compound; symmetry; system; measured; functional; volume per atom [Å^3/atom]
BaAg2SnS4; I222; +1% biaxial strain in the (001) plane; unstrained BaAg2SnS4 (I222): volume 24.78 Å³/atom (diffraction); r²SCAN; 25.6